Within r2SCAN+D4, N₃S₄Br (P2₁/m) is found to have a density of 2.41 g/cm3 and an energy relative to competing phases of 421 meV per atom.
U₂Si (P3̄m1) was studied in r²SCAN, where its average volume per atom equals 21 Å3/atom.
Within r²SCAN, Hf₃Rh₅ (Pbam) is found to have a formation energy per atom of -0.9 eV/atom.
Within r²SCAN, Gd₂AuGe₆ (C2/m) is found to have a formation energy per atom of -0.5 eV/atom.
CsRbAgBr₃ (Cmcm) was studied in HSEsol, where its calculated E_gap equals 3.9 eV.
Within PBE, Co₅Ru₆Ga₉ (R3̄m) is found to have a largest atom-resolved magnetic moment of 1.94 Bohr magnetons, a magnetic polarization J of 0.18 T, an abs(P(E_F)) of 41 % and a lowest energy among non-FM spin configurations, referenced to FM of 2 meV per magnetic atom.
NaTcO(PO₄) (Pna2₁) was studied in r²SCAN, where its average volume per atom equals 12 Å3/atom.
MgGeTeO₆ (P312) was studied in r²SCAN, where its density equals 5.47 g/cm3, its energy relative to competing phases equals -2 meV per atom and its cohesive energy equals 4.56 eV/atom.
CaHf₂SnO₆ (Pmn2₁) was studied in PBE, where its average volume per atom equals 14 Å3/atom.
Within r2SCAN+U+rVV10, MnSiTeO₆ (P312) is found to have a density of 5.29 g/cm3 and an energy relative to competing phases of 44 meV per atom.
Li₄NCl (R3̄m) was studied in r²SCAN, where its net magnetic moment μ equals 0.0 μ_B/atom.
Within r2SCAN+rVV10, Sc(OH)₂Br (P2₁/m) is found to have a density of 3.22 g/cm3, an energy relative to competing phases of 27 meV per atom and a cohesive energy of 4.74 eV/atom.
Within HSE06, K3LiO2 (Ibam) is found to have an average volume per atom of 18 Å3/atom.
Y₃Sc₂Ga₃ (P6₃/mcm) was studied in PBE, where its average volume per atom equals 24 Å3/atom.
LiFeCrF₆ (P4₂nm) was studied in r2SCAN+U, where its average volume per atom equals 11 Å3/atom.
Within r2SCAN+rVV10, SiAs2S4 (P-421m) is found to have a net magnetic moment μ of 0.0 μ_B/atom.
Within r²SCAN, CuZn2AlPo4 (Pmn21) is found to have a formation energy per atom of -0.2 eV/atom.
Within r2SCAN+rVV10, CsLiHgS₂ (I4̄m2) is found to have a formation energy per atom of -1.1 eV/atom.
In experiments on Ba2BiInSe5 (Cmc21), the volume is 30.29 Å³/atom (293 K, diffraction). Within r2SCAN+rVV10, Ba2BiInSe5 (Cmc21) is found to have an average volume per atom of 30 Å3/atom.
When BaAg2GeS4 (I-42m) is measured, the band gap is 2.12 eV (tetragonal). BaAg₂GeS₄ (I4̄2m) was studied in HSE06, where its calculated E_gap equals 1.7 eV.
Within r²SCAN, ThMn₂Co₃ (P6/mmm) is found to have an average volume per atom of 15 Å3/atom.
Lu₇Ni₂B₄C₇ (I4/mmm) was studied in r²SCAN, where its density equals 9.61 g/cm3, its energy relative to competing phases equals 2 meV per atom, its cohesive energy equals 6.53 eV/atom and its total density of states (TDOS) at E_F equals 0.28 per eV per atom.
Within r²SCAN, BaPbFe₂O₆ (P4/mmm) is found to have an average volume per atom of 12 Å3/atom.
Li₂NbO₂F (P6₃/mmc) was studied in r2SCAN, at 300 K with vibrations, where its r2SCAN volume at 300 K including vibrational effects equals 9.27 Å3/atom.
Within HSE06, Ba₂SrMoO₆ (Fm3̄m) is found to have a calculated E_gap of 3.5 eV.
Tl₂Ag₂SnTe₄ (P2/c) was studied in r2SCAN+rVV10, where its shear modulus G equals 8 GPa and its modulus of elasticity in tension equals 23 GPa.
Within r²SCAN, Y₂Ni₂C (P6₃/mmc) is found to have a density of 6.02 g/cm3, a cohesive energy of 5.34 eV/atom and a total density of states (TDOS) at E_F of 0.05 per eV per atom.
Within r²SCAN, LiCaYF₆ (P3) is found to have an absolute ratio of negative- to positive-Grüneisen mode contributions to thermal expansion at 300 K, calculated with r²SCAN of 0.0 %.
Within r2SCAN+U, VIBr (I41md) is found to have a net magnetic moment μ of 0.0 μ_B/atom.
In the lab, MnO2 (P42/mnm) shows a bulk modulus of 260 GPa (pyrolusite, isothermal). Within r2SCAN+rVV10, beta-MnO2 (P42/mnm) is found to have a B_0 of 260 GPa.
scheelite-type NaBiMo₂O₈ (I4̄) was studied in r²SCAN, where its net magnetic moment μ equals 0.0 μ_B/atom.
FeIr (Pm3̄m) was studied in r²SCAN, where its density equals 15.41 g/cm3, its cohesive energy equals 6.09 eV/atom and its total density of states (TDOS) at E_F equals 0.24 per eV per atom.